DFT results

Li2BC (space group R3m, No. 160)
functional: PBEsol
bulk modulus K: 87 GPa

Ta16B15 (space group C2, No. 5)
functional: r2SCAN
bulk modulus K: 291 GPa

Ti3S4 (space group P63/m)
functional: PBEsol
bulk modulus K: 83 GPa

TcRu2RhB4 (space group P-6m2)
functional: PBEsol
bulk modulus K: 321 GPa

Rh3Cu2Al5 (space group R-3m, No. 166)
functional: r2SCAN
bulk modulus K: 180 GPa

NaBC (space group P6_3/mmc, No. 194)
functional: r2SCAN
bulk modulus K: 144 GPa

Ba2OTe (space group P4/nmm, No. 129)
functional: r2SCAN+rVV10
bulk modulus K: 41 GPa

Sc4HfTiN6 (space group C2/m, No. 12)
functional: r2SCAN
bulk modulus K: 235 GPa

Ni2B (space group I4/mcm, No. 140)
functional: r2SCAN
bulk modulus K: 277 GPa
observed: bulk modulus = 236.8 GPa (powder, high-pressure X-ray diffraction)

In4S5 (space group I4/m, No. 87)
functional: r2SCAN
bulk modulus K: 64 GPa

TlLa2VMo2O12 (space group C2/c, No. 15)
functional: r2SCAN
bulk modulus K: 85 GPa

YMgScS4 (space group Imma)
functional: r2SCAN
bulk modulus K: 70 GPa

Ag6Zn2Si (space group Imm2, No. 44)
functional: r2SCAN
bulk modulus K: 102 GPa

Y3Zr9Pt9Au3Sb16 (space group P1, No. 1)
functional: r2SCAN
bulk modulus K: 119 GPa

ScSbTe3 (space group C2/c, No. 15)
functional: r2SCAN+rVV10
bulk modulus K: 25 GPa

Na2ZnGa3F12 (space group P-1)
functional: r2SCAN
bulk modulus K: 63 GPa

2H delafossite CuCoO2
functional: r2SCAN
bulk modulus K: 206 GPa

ThIrPd2 (space group P4/mmm, No. 123)
functional: PBEsol
bulk modulus K: 180 GPa

LuMgF5 (space group P2_1/c, No. 14)
functional: r2SCAN
bulk modulus K: 59 GPa

Sr4Sn2Se9 (space group Pbam, No. 55)
functional: r2SCAN+rVV10
bulk modulus K: 40 GPa

PtBi6Te2 (space group P-3m1, No. 164)
functional: r2SCAN+D4
bulk modulus K: 36 GPa

AlIr5V6O24 (space group Imm2, No. 44)
functional: r2SCAN+U
bulk modulus K: 112 GPa

Bi2TeS2 (space group R3m, No. 160)
functional: r2SCAN
bulk modulus K: 25 GPa

Sr2SnO4 (space group P4_2/ncm, No. 138)
functional: r2SCAN
bulk modulus K: 123 GPa
observed: Sr2SnO4 (I4/mmm): bulk modulus = 122 GPa (powder, synchrotron XRD in a diamond anvil cell)

BBi (space group F-43m)
functional: r2SCAN+rVV10
bulk modulus K: 83 GPa

MgTiO3 (space group R-3c, No. 167)
functional: r2SCAN
bulk modulus K: 208 GPa
observed: MgTiO3 (R-3): bulk modulus = 161 GPa (single crystal, high-pressure single-crystal X-ray diffraction)

alpha-MnTe (space group P6_3/mmc, No. 194)
functional: r2SCAN+U
bulk modulus K: 54 GPa
observed: bulk modulus = 54 GPa

Zn2Al2SbAsTe2 (space group P21)
functional: r2SCAN
bulk modulus K: 56 GPa

Co2Si3Se3 (space group R-3)
functional: r2SCAN+rVV10
bulk modulus K: 121 GPa

YAlGe (space group P6_3/mmc, No. 194)
functional: r2SCAN
bulk modulus K: 81 GPa

CoPd2Be15 (space group P3m1, No. 156)
functional: r2SCAN
bulk modulus K: 154 GPa

La2Ag2NiO4 (space group P4/mmm, No. 123)
functional: r2SCAN
bulk modulus K: 78 GPa